Computed values

CsCdInTe3 [C2/c] by PBE0 → computed direct gap Eg^dir 2.70 eV; vs lab value: band gap = 1.78 eV (direct)
mixed-valence perovskite CsAuCl3, r2SCAN+rVV10 optimized structure by QSGW → computed Eg 1.61 eV
YCrO4 [I41/amd] by revPBE → enthalpy of formation -2.50 eV per atom
orthorhombic PtSi [Pnma] by HSE06+D3 → atomic volume 14.3 Å^3/atom; vs lab value: volume = 14.79 Å³/atom (diffraction)